Within PET-OMAD-S (machine-learned potential), Li2PdH4 [I4/mmm] is found to have a shear modulus (Hill average) of 14.88 GPa, a Young's modulus (Hill average) of 39.05 GPa, an elastic constant C11 of 94.57 GPa, an elastic constant C12 of 7.76 GPa, an elastic constant C13 of 9.73 GPa and an elastic constant C33 of 70.41 GPa.
Within PBE+D3(BJ), MgSnO2 [P4mm] (at 2 GPa) (remark: without LO-TO splitting) is found to have a highest zone-center phonon frequency of 600 cm-1.
Experiment gives unstrained Fe0.5Ni0.5 (alloy, Fm-3m) a saturation moment per atom of 1.69 μB (experimental value quoted from Swartzendruber et al.). NiFe [P4/nmm] ((110) biaxial strain, ε = -1%) was studied in GGA-PBEsol, where its net magnetic moment equals 1.55 μB/atom.
Within PET-OMat-S (machine-learned potential), ordered In0.75Al0.25N [Pm] ((100)-plane biaxial strain: +1.5%, cell clamped out of plane) is found to have an energy relative to the unstrained cell of 6.285 meV/atom and a mean in-plane stress, positive in tension of 4.471 GPa.
Within PET-OMat-S (machine-learned potential), CdNiSeTe [R3m] is found to have a bulk modulus of 51 GPa.
MnGe3S2Se2 [Imm2] ((001) biaxial strain, ε = +1.5%) was studied in GGA-PBE, where its lattice constant a equals 5.573 Å, its lattice constant b equals 5.607 Å, its lattice constant c equals 10.92 Å, its density equals 4.816 g/cm³, its mean distance to the nearest neighbour equals 2.619 Å and its shortest distance from Mn to its first shell of neighbours equals 2.504 Å.
Within SevenNet-0 (machine-learned potential), Sr2HfZrO6 [Pmm2] is found to have a formation energy of -3.31 eV/atom.
Cs2AgTaS4 [Fddd] (under uniaxial strain of -1.5% in the [100] direction) was studied in GGA-PBEsol, where its hole mass (harmonic mean over directions) equals 1.597 m_e, its energy relative to the unstrained cell equals 1.435 meV/atom and its uniaxial stress, positive in tension equals -0.936 GPa.
Within LDA, ordered Mg0.5Zn0.5Se [P3m1] (P3m1 site ordering, fraction of unlike pairs = 50%) is found to have an energy relative to the P3m1 order with 38% unlike pairs of 2.054 meV/atom.
Within r²SCAN, BaMn2Ga2O6 [I-42m] is found to have a net magnetic moment of 0.00 μB/atom.
Within WC, PbSnTe2 [P4/mmm] (under uniaxial strain of +2.4% in the [001] direction) is found to have an energy relative to the unstrained cell of 6.582 meV/atom and a uniaxial stress, positive in tension of 2.717 GPa.
Within MACE-MPA-0 (machine-learned potential), KLaHfZrO6 [I-4] (remark: without LO-TO splitting) is found to have a highest zone-center phonon frequency of 738 cm-1.
LaSnAlTiO6 [F-43m] was studied in r²SCAN, where its computed band gap equals 2.22 eV.
platinum monosilicide [P6_3mc] was studied in GGA-PBEsol, where its density of states within about 0.2 eV of the Fermi level equals 0.302 states/eV per atom and its mean Fermi velocity equals 9.818 10⁵ m/s.
BaSrZrSnO6 [P42/mmc] was studied in MACE-MPA-0 (machine-learned potential), where its shear modulus (Hill average) equals 83.71 GPa, its Young's modulus (Hill average) equals 209.8 GPa, its highest zone-centre vibration of the computed cell equals 751.2 cm⁻¹, its energy relative to the F-43m order equals 18.36 meV/atom, its Poisson's ratio (Hill average) equals 0.253 and its longitudinal speed of sound in a polycrystal equals 6.493 km/s.
CdBe4Se5 [I-4m2] was studied in GGA-PBEsol, where its hole mass (harmonic mean over directions) equals 0.427 m_e.
ordered W0.25Mo0.75Te2 [Pmm2] (under uniaxial strain of -1% in the [001] direction) was studied in optB88-vdW, where its computed smallest direct gap equals 0.825 eV.
Within MS2, In2AlGaMg2O8 [Pm] (+3% uniaxial strain along [001], other dimensions held) is found to have a computed band gap of 2.16 eV.
Al6As5Sb [P3m1] ((0001) biaxial strain, ε = -0.5%) was studied in GFN1-xTB (tight binding), where its energy relative to the unstrained cell equals 0.459 meV/atom and its mean in-plane stress, positive in tension equals -0.656 GPa.
Within GGA-PBEsol, VZn2Al [P4/mmm] is found to have a formation energy of -0.16 eV/atom.
YBiCr2O6 [R3] ((0001)-plane biaxial strain: +3.6%, cell clamped out of plane) was studied in BLYP, where its largest spin moment on one atom equals 2.836 μB.
Within revPBE, TiNbC2 [R-3m] is found to have a density of states within about 0.2 eV of the Fermi level of 0.325 states/eV per atom and a mean Fermi velocity of 6.048 10⁵ m/s.
When BaCO3 (Pnma) is measured, the volume is 15.23 Å³/atom (diffraction). Within SevenNet-l3i5 (machine-learned potential), BaCO3 [Pnma] is found to have a volume of 17.5 Å³/atom.
InAlNSb [P-4m2] was studied in GGA-PBEsol, where its volume equals 20.3 Å³/atom.
Bi2TiAlO6 [P4/mmm] was studied in GGA-PBE, where its lowest optical phonon at the zone centre (negative if imaginary) equals -123.2 cm⁻¹.
ordered Ta0.5Nb0.5Te2 [P-6m2] ((0001)-plane biaxial strain: +2%, cell clamped out of plane) was studied in rev-vdW-DF2, where its mean distance to the nearest neighbour equals 2.820 Å, its shortest distance from Ta to its first shell of neighbours equals 2.819 Å and its longest distance from Ta to its first shell of neighbours equals 2.819 Å.
Within PBE+D3(BJ), HgPI [R3m] is found to have a formation energy of -0.01 eV/atom.
W4As3Te2Br3 [Pm] was studied in optB86b-vdW, where its density of states within about 0.4 eV of the Fermi level equals 0.508 states/eV per atom.
ordered Ge1.5Si1.5N4 [Pm] (shear strain of +1.5% between the [100] and [010] directions) was studied in GGA-PBE, where its mean electron effective mass equals 0.40 m_e.
Within GGA-PBEsol, Cd3Mn2Te5 [R-3m] (+0.75% uniaxial strain along [11-20]) (remark: not the ground state) is found to have a volume of 25.3 Å³/atom.
ordered InTe0.5S0.5 [Ima2] ((001) biaxial strain, ε = -1.2%) was studied in GGA-PBEsol, where its volume equals 27.3 Å³/atom.
ScZrRu3Ni3 [P-4m2] (2.5 GPa) was studied in GGA-PBEsol, where its volume equals 13.5 Å³/atom.